Computed values

crystal, space group, system, expt., functional, remark, result
Mn3Co2Ni7, P2/m, -0.8% biaxial strain in the (001) plane, -, MEAM (force field), -, volume 11.2 Å³/atom
Ba4Zr3SnO12, #123, biaxially strained by +1% in the (001) plane, -, PBE0@PBE, -, calculated smallest direct gap 5.371 eV
W6C5, #12, -, -, DFT-PBEsol, -, formation energy 0.07 eV/atom
ordered Ga0.25Al0.75As0.75Sb0.25, #25, -, -, B3PW91, -, calculated smallest direct gap 2.037 eV
CoNiO2, #166, -, -, PBE+U, -, calculated band gap 2.84 eV
rhombohedral bismuth selenide, -, -, highest zone-centre phonon = 172.5 cm⁻¹ (Raman), DFT (LDA), without LO-TO splitting, highest zone-center phonon frequency 183 cm-1
GaAlAs2, P3m1, +2% biaxial strain in the (0001) plane, -, HSE06@PBE, -, calculated smallest direct gap 1.100 eV
orthorhombic NiGe, Pnma, +1.6% biaxial strain in the (001) plane, -, DFT-PBE, -, "density of states within about 0.2 eV of the Fermi level 0.285 states/eV per atom; energy relative to the unstrained cell 4.462 meV/atom; mean in-plane stress, positive in tension 3.275 GPa"
NbRu2IrO8, Imm2, at 5 GPa, -, DFT-r2SCAN, -, density of states within about 0.4 eV of the Fermi level 0.450 states/eV per atom
Bi3AsSe6, -, "sheet, +4.8% uniaxial strain along a shortest lattice vector, other dimensions held", -, DFT-PBE, doubtful, electron affinity 5.47 eV
LaLuAl2O6, #164, biaxially strained by +1.5% in the (11-20) plane, -, DFT-PBE, -, mean electron effective mass 0.38 m_e
Rb2Fe2Ta4O13, C2/m, -, -, PBE+U, -, largest spin moment on one atom 3.740 μB
Mn3InGaO6, #8, -, -, PBE+U, -, lattice constant a 5.878 Å; lattice constant b 3.432 Å; lattice constant c 14.44 Å; β of the conventional cell 97.40 °
Tl3B2Ta2NbO12, #38, -, -, DFT (LDA), doubtful: it includes the strain energy of another functional's geometry, formation energy -2.55 eV/atom
GeTi2O6, C2, -, -, MACE-MPA-0+D3(BJ) (machine-learned potential), -, lowest optical phonon at the zone centre (negative if imaginary) 91.78 cm⁻¹
ordered AlAs0.5Sb0.5, #115, -, -, DFT-PBEsol, without LO-TO splitting, highest zone-center phonon frequency 356 cm-1
ordered CuIn0.5Ga0.5O2, #164, -, -, DFT-PBE, doubtful, static dielectric constant 10.4
Pt3PdGe2Si2, #6, biaxially strained by -0.75% in the (010) plane, -, DFT (LDA), -, volume 15.2 Å³/atom
Cd4STe3, Pmm2, on the lattice of Hg4STe3, -, SevenNet-l3i5 (machine-learned potential), -, shear modulus (Hill average) 13.30 GPa; Young's modulus (Hill average) 35.30 GPa; Poisson's ratio (Hill average) 0.327; longitudinal speed of sound in a polycrystal 3.140 km/s; transverse speed of sound in a polycrystal 1.593 km/s; elastic Debye temperature 163.7 K
SrTi2ZrO6, P4/mmm, -, -, DFT-PBEsol, -, lattice constant a 3.859 Å; lattice constant c 7.649 Å; density 5.402 g/cm³; mean distance to the nearest neighbour 2.060 Å; shortest distance from Sr to its first shell of neighbours 2.729 Å; longest distance from Sr to its first shell of neighbours 2.864 Å
Cs2ZrF4Br2, P4/mmm, -, -, DFT-PBE, -, formation energy -2.50 eV/atom
ordered MoSe0.5Te1.5, #156, biaxially strained by +1.2% in the (0001) plane, -, rev-vdW-DF2, -, lattice constant a 3.517 Å; lattice constant c 13.71 Å; density 7.389 g/cm³; mean distance to the nearest neighbour 2.680 Å; shortest distance from Te to its first shell of neighbours 2.727 Å; longest distance from Te to its first shell of neighbours 2.738 Å
PdNiSi2, #99, -, -, DFT-PBEsol, -, volume 12.7 Å³/atom
ordered SrHf0.5Zr0.5N2, #12, +1.5% uniaxial strain parallel to [100], -, PET-OMat-S (machine-learned potential), -, volume 14.7 Å³/atom